DFT results

Within GGA-PBEsol, Ga₅BP₄Sb₂ (Pmm2) is found to have a volume of 20.8 Å³ per atom.
Ge2Mg2SeTe3 (P3m1) was studied in rev-vdW-DF2, where its volume equals 32.1 Å³ per atom.
Within r²SCAN, TiCo₃ (R3̄m) (remark: doubtful) is found to have a volume of 11.6 Å³ per atom. Experiment gives TiCo3 (Pm-3m) a volume of 11.80 Å³/atom (diffraction).
MgLa₂ (I4/mmm) (at 4.5 GPa) was studied in GGA-PBEsol, where its volume equals 27.6 Å³ per atom.
Within HSE06+D3(BJ), C22H4F8O2 (P-1) (at 4 GPa) is found to have a volume of 9.2 Å³ per atom. As measured, C22H4F8O2 (P-1) at ambient pressure has a volume of 11.08 Å³/atom (296 K, diffraction).
Br (bromine) (C2/m) was studied in HSE06+D3(BJ), where its volume equals 33.8 Å³ per atom. In experiments on Br (Cmce), the volume is 32.25 Å³/atom (80 K, diffraction).
wurtzite GaP (P63mc) was studied in GFN1-xTB (tight binding), where its volume equals 22.5 Å³ per atom. In the lab, GaP (F-43m) shows a volume of 20.24 Å³/atom (diffraction).
Pt₄In₃Sn (I4/mmm) was studied in PET-OMAD-S (machine-learned potential), where its volume equals 17.7 Å³ per atom.
Within PET-OMAD-S (machine-learned potential), LaAuSbBi (Pmm2) (-2% uniaxial strain along [001]) is found to have a volume of 26.0 Å³ per atom.
Within SevenNet-l3i5 (machine-learned potential), K₂PbCd₂Te₄ (C2/m) (+1% uniaxial strain along [100]) is found to have a volume of 37.5 Å³ per atom.
Rh₆NiPt (Cmmm) was studied in HSE (remark: doubtful), where its volume equals 13.6 Å³ per atom.
Within HSE, Ir5InAl4 (P4/mmm) is found to have a volume of 14.0 Å³ per atom.
RbK₄CuBi₂ (R3̄m) was studied in GGA-PBEsol, where its volume equals 37.3 Å³ per atom.
Within MACE-MPA-0+D3(BJ) (machine-learned potential), In₃Se₂S (P3m1) (at 6 GPa) is found to have a volume of 24.9 Å³ per atom.
WTi₂S₂Se₄ (P3m1) (-2% biaxial strain in the (0001) plane) was studied in PET-OMat-S+D3(BJ) (machine-learned potential), where its volume equals 19.7 Å³ per atom.
Within rVV10, C₁₆H₁₄IN₃S₂ (P1) is found to have a volume of 11.1 Å³ per atom.
Within PET-OMat-S (machine-learned potential), Pd₅Bi (Cmme) (+2.25% uniaxial strain along [100]) is found to have a volume of 16.9 Å³ per atom.
BiVF6 (R-3) was studied in GGA-PBEsol, where its volume equals 15.5 Å³ per atom.
ordered In₀.₇₅Ga₀.₂₅P (Amm2) (+0.75% biaxial strain in the (001) plane) was studied in r²SCAN, where its volume equals 24.5 Å³ per atom.
Within MACE-MPA-0 (machine-learned potential), AgAuNiSn (P3m1) (at 5 GPa) is found to have a volume of 17.3 Å³ per atom.
Within r²SCAN+SOC, ScPb (Pnma) is found to have a volume of 25.1 Å³ per atom.
ZrSiO₄ (zirconium silicate) (I4₁/amd) (+2% biaxial strain in the (110) plane) was studied in HSE, where its volume equals 11.1 Å³ per atom. In experiments on unstrained ZrSiO4 (I41/amd), the volume is 10.97 Å³/atom (diffraction).
Within GGA-PBEsol, BaPbTeO₆ (P312) is found to have a volume of 16.5 Å³ per atom.
Within GGA-PBEsol, In₃GaAs₂Sb₂ (Amm2) is found to have a volume of 29.9 Å³ per atom.